DFT results

r2SCAN meta-GGA run on Cu2TiVMo2O12 (P1) finished: formation energy per atom = -2.05 eV per atom
r2SCAN meta-GGA run on AuAlSi2As4 (I-4) finished: formation energy per atom = -0.18 eV per atom
r2SCAN+rVV10 run on ε-bismuth oxide finished: formation energy per atom = -1.33 eV per atom; vs experiment: Bi2O3 (monoclinic, P21/c): formation enthalpy -574 kJ/mol, or -1.19 eV/atom (298 K)
r2SCAN meta-GGA run on Li6TaSe4Br3 (R3) finished: formation energy per atom = -1.42 eV per atom
DFT (PBEsol) run on Pb2InPaS6 (P21/c) finished: formation energy per atom = -0.88 eV per atom
r2SCAN meta-GGA run on CaAuAl (Pnma) finished: formation energy per atom = -0.75 eV per atom
r2SCAN+U run on Cu3Co2AlO6 (P-3m1) finished: formation energy per atom = -1.50 eV per atom
r2SCAN meta-GGA run on Co2FeSi (Fm-3m) finished: formation energy per atom = -0.42 eV per atom; vs experiment: formation enthalpy -0.398 eV/atom (powder, 298 K, high-temperature direct synthesis calorimetry)
r2SCAN meta-GGA run on Co3IrO6 (R3) finished: formation energy per atom = -1.11 eV per atom
r2SCAN meta-GGA run on LiZnGaSi3AsSe (R-3m) finished: formation energy per atom = -0.41 eV per atom
r2SCAN meta-GGA run on BaPb4Te5 (Immm) finished: formation energy per atom = -0.81 eV per atom
r2SCAN meta-GGA run on LuGa2Al (Cmcm) finished: formation energy per atom = -0.47 eV per atom